First-principles data

Compound & Symmetry & Functional & Result & experimental value \\
\hline
KTl2WCl8 & P2/m & r²SCAN+U+rVV10 & electron m* at 7° relative to the a axis 1.3 m_e; effective electron mass at 7° to the ab-plane normal 4.8 m_e; b-axis electron effective mass 6.0 m_e & - \\
P & Imma & r²SCAN & calculated band gap 0.00 eV & P (orthorhombic layered black phosphorus, Cmce): band gap 0.3 eV (electrical measurements) \\